According to DFT-r2SCAN, Hg₃SnSe₃Te [No. 38] has an average volume per atom of 25.5 Å³ per atom.
According to DFT-r2SCAN, manganese tetraboride [No. 71] has an average volume per atom of 7.3 Å³ per atom. In the lab, MnB4 (C2/m) shows a volume of 7.33 Å³/atom (diffraction).
According to DFT-r2SCAN, ordered Cd₀.₅Hg₀.₅BeS₂ [No. 121] has an average volume per atom of 19.5 Å³ per atom.
At the DFT-HSE06 level, MgHgZn4Te6 [P3m1] shows an average volume per atom of 30.8 Å³ per atom.
At the DFT (LDA) level, Zn3Sb2 [C2/m] (-2.4% biaxial strain in the (010) plane) shows an average volume per atom of 22.5 Å³ per atom.
At the PET-OMat-S (machine-learned potential) level, LaCo₂Ga₂ [No. 129] shows an average volume per atom of 17.4 Å³ per atom.
At the DFT-r2SCAN level, lanthanum copper oxytelluride [No. 129] shows an average volume per atom of 20.5 Å³ per atom.
At the DFT-PBEsol level, KTlZn₂P₂ [No. 164] shows an average volume per atom of 23.2 Å³ per atom.
At the PET-MAD-S 1.6+D3(BJ) (machine-learned potential) level, MgCdHgSe₃ [No. 20] shows an average volume per atom of 27.8 Å³ per atom.
At the DFT-PBEsol level, Y2FeCoGe4 [C2] (C2 order) shows an average volume per atom of 17.3 Å³ per atom.
According to MS-B86bl, strontium hafnate [No. 167] has an average volume per atom of 13.9 Å³ per atom.
At the DFT (LDA) level, Ga₃NAs₂ [No. 119] (ε_biax = +1.6% in the (001) plane) shows an average volume per atom of 18.4 Å³ per atom.
According to DFT-r2SCAN, GeSi₃C₃Sn [No. 156] has an average volume per atom of 14.1 Å³ per atom.
According to GFN1-xTB (tight binding), In₂GaP₃ [No. 115] has an average volume per atom of 24.9 Å³ per atom.
According to DFT-r2SCAN, Pt₅AgSe [No. 123] has an average volume per atom of 16.5 Å³ per atom.
At the DFT-PBEsol level, V₂Cu [No. 164] shows an average volume per atom of 12.6 Å³ per atom.